How well do first-principles methods describe GdPt (Pnma)?

Volume. Calculations give 23.82 Å³/atom with LAK, 22.06 Å³/atom with HSEsol, 22.61 Å³/atom with r²SCAN, 22.77 Å³/atom with PBE0, 21.85 Å³/atom with GGA-PBEsol, 22.26 Å³/atom with r2SCAN+rVV10, 21.23 Å³/atom with LDA, 22.01 Å³/atom with vdW-DF-cx, 22.97 Å³/atom with GGA-PBE, 22.38 Å³/atom with r2SCAN+D4, 25.15 Å³/atom with vdW-DF2, 24.22 Å³/atom with BLYP, 22.75 Å³/atom with HSE and 23.07 Å³/atom with PET-OMat (a learned potential that was trained on PBE), at its own relaxed structure and not DFT's. Measurements give 22.25 Å³/atom (diffraction).

Net moment. Calculations give 3.61 μB/atom with r2SCANh, 3.58 μB/atom with HSE, 3.56 μB/atom with optB88-vdW, 3.71 μB/atom with LAK, 3.565 μB/atom with optB86b-vdW, 3.575 μB/atom with HSE06+D3, 3.645 μB/atom with r2SCAN+rVV10, 0 μB/atom with GGA-PBE, 3.58 μB/atom with PBE0, 3.565 μB/atom with rev-vdW-DF2, 3.575 μB/atom with HSEsol, 3.57 μB/atom with GGA-PBEsol, 3.645 μB/atom with r²SCAN and 3.575 μB/atom with RPBE. Measurements give 3.35 μB/atom (at 4.2 K, from the spontaneous magnetisation).

Formation energy. Calculations give -1.299 eV/atom with r2SCANh, -1.206 eV/atom with LDA, -1.216 eV/atom with revPBE, -1.188 eV/atom with GGA-PBEsol, -1.219 eV/atom with BEEF-vdW, -1.219 eV/atom with BEEF-vdW, with its ensemble's spread, -1.217 eV/atom with GGA-PBE, -1.189 eV/atom with PBE+D3, -1.481 eV/atom with B3LYP, -1.279 eV/atom with r²SCAN, -1.243 eV/atom with vdW-DF3-opt2, -1.257 eV/atom with r2SCAN+rVV10, -1.272 eV/atom with HSEsol and -1.273 eV/atom with HSE. Experiment gives -218.6 kJ/mol, or -1.133 eV/atom (formation enthalpy, powder, direct synthesis calorimetry).